Computed values

| formula | space group | system | theory | calculated smallest valence-to-conduction band gap at the same k-point [eV] | measured |
|---|---|---|---|---|---|
| B6 Sb1 | R-3m | - | GLLB-SC | 3.198 | - |
| Cd2 Mg1 O4 Zn1 | Pm | +3.6% shear strain between [100] and [010] | r²SCAN | 0.938 | - |
| TlGeI3 | R3m | +0.8% uniaxial strain along [0001] | HSE06@PBE | 1.355 | - |
| ordered In0.75Al0.25N | Pmm2 | - | GGA-PBE | 0.203 | - |
| ordered Mg0.5Cd0.5Te | P3m1 | at 8 GPa | GGA-PBEsol | 1.764 | - |
| Na6 Nb1 O16 Ta1 | C2 | - | HSE06@PBE | 5.002 | - |
| Ca1 Fe1 H6 Mg1 | F-43m | - | GW (G0W0 from PBE) | 2.647 | - |
| Mg1 Pb2 Se2 Te1 | P-3m1 | +2.4% uniaxial strain along [0001], other dimensions held | HSE06@PBE | 1.316 | - |
| In1 N6 Sc4 Y1 | Cm | - | AM05 | 1.100 | - |
| ordered WS1.5Se0.5 | P21/m | - | GFN1-xTB (tight binding) | 1.885 | - |
| As1 Se3 Tl3 | R3m | at 3 GPa | HSE06@PBE | 0.633 | As1 Se3 Tl3 (R3m) at ambient pressure: band gap 1.3 eV |
| orthorhombic BaCl2 | Pnma | - | PBE+D3(BJ) | 5.067 | - |
| Na2Te | P63/mmc | - | HSE | 1.672 | - |
| 4H-SiC | P63mc | -1.5% biaxial strain in the (0001) plane | GFN1-xTB (tight binding) | 3.078 | unstrained SiC (3C, F-43m): smallest direct gap 6.0 eV (298 K) |
| C1 O4 Si1 | C2221 | -3.6% uniaxial strain along [001] | r²SCAN | 7.328 | - |
| Mg2SnSe6S | - | sheet | vdW-DF | 1.707 | - |
| ordered Mg0.625Cd0.375S | P222 | - | HSE06@PBE | 3.412 | - |
| Cu2 S1 | Pn-3m | +3% biaxial strain in the (001) plane, other dimensions held | r²SCAN | 1.725 | Cu2 S1 (monoclinic low chalcocite, P21/c): smallest direct gap 1.47 eV (nanostructure, film, UV-visible reflectance) |
| KNbO3 | P4mm | - | B3PW91 | 4.087 | - |
| h-BN | P63/mmc | at 1.5 GPa | LDA (VWN) | 3.221 | BN (hexagonal (layered), P63/mmc): smallest direct gap 6.42 eV (film, 300 K, photocurrent excitation spectroscopy) |
| ordered In0.5Ga0.5N | Cm | +1.6% uniaxial strain along [100], other dimensions held | GGA-PBE | 0.240 | In0.5Ga0.5N (alloy, wurtzite, P63mc): band gap 1.75 eV (film, 295 K, optical absorption) |
| Ca1 F4 Pb1 | P4/nmm | - | HSE06@PBE | 5.283 | - |
| Ga3AlP2As2 | Amm2 | -2.4% uniaxial strain along [010] | PBEsol+D3(BJ) | 0.925 | - |
| tetragonal BaTiO3 | P4mm | - | HSE | 3.588 | smallest direct gap 3.05 eV (tetragonal, single crystal, 298 K, from k^2 extrapolation, optical absorption edge) |